tetragonal Ba3 Br2 Cu6 O8 (space group P4/mmm, no. 123) was studied in r²SCAN+rVV10, where its largest atomic moment equals 0.60 μB, its magnetisation equals 0.00 T, its size of the spin polarisation at Fermi level equals 0.0 % and its lead of parallel spins over the best other order equals -38 meV per magnetic atom.
BaCrO2 (space group P4/mmm) was studied in r²SCAN+U, where its density equals 5.90 g/cm³.
TaReCoGe (space group F-43m) was studied in r2SCAN, where its density equals 14.44 g/cm³, its energy above competing phases equals 244 meV/atom, its cohesive energy equals 6.09 eV/atom and its states at Fermi level equals 0.41 per eV per atom.
orthorhombic O4 Ti1 V1 (space group Cmmm, no. 65) was studied in r²SCAN+U, where its density equals 4.44 g/cm³ and its energy above competing phases equals 30 meV/atom.
Within r2SCAN, tetragonal H4 Na3 Rh1 (space group I4/mmm, no. 139) (gap: HSE06, wavelength: 589, thickness: 500) is found to have a computed Kane energy of the transition across the least direct gap of 1.00 eV.
Within r2SCAN, Ca2AuN (space group Cmcm) is found to have a bulk modulus of 65 GPa.
Ta3WTe2 (space group P4mm) was studied in r²SCAN+rVV10, where its density equals 12.88 g/cm³, its energy above competing phases equals 97 meV/atom, its cohesive energy equals 6.58 eV/atom and its states at Fermi level equals 0.80 per eV per atom.
Within r2SCAN, hexagonal Lu1 Te1 (space group P-6m2, no. 187) is found to have a volume of 27.6 Å³/atom. As measured, Lu1 Te1 (Fm-3m) has a volume of 26.48 Å³/atom (diffraction).
rhombohedral Co9 H1 (space group R-3m, no. 166) was studied in r2SCAN, where its density equals 8.93 g/cm³, its cohesive energy equals 4.46 eV/atom and its states at Fermi level equals 0.70 per eV per atom.
tetragonal As2 Be2 K1 Ni4 (space group I4/mmm, no. 139) was studied in r2SCAN, where its density equals 5.57 g/cm³, its energy above competing phases equals 71 meV/atom, its cohesive energy equals 4.03 eV/atom and its states at Fermi level equals 0.70 per eV per atom.
Within r²SCAN+rVV10, NaIrSe2 (space group R-3m) is found to have a density of 7.69 g/cm³ and a cohesive energy of 4.24 eV/atom.
Within PBE, chalcopyrite MgSnAs2 is found to have a formation energy of -0.31 eV/atom.
Within r2SCAN, Ruddlesden-Popper Sr2CoO4 is found to have a net magnetic moment of 0.29 μB/atom.
monoclinic Be1 Ge1 Li2 O4 (space group Pc, no. 7) was studied in an optimally tuned hybrid with spin-orbit coupling, where its computed band gap equals 8.35 eV.
Within HSE06, orthorhombic F1 Fe1 O1 (space group Pmmn, no. 59) is found to have a computed band gap of 3.48 eV.
Within r2SCAN, Rb4CO2(C2O4)2 (space group P2/m) is found to have a density of 2.87 g/cm³ and a cohesive energy of 5.25 eV/atom.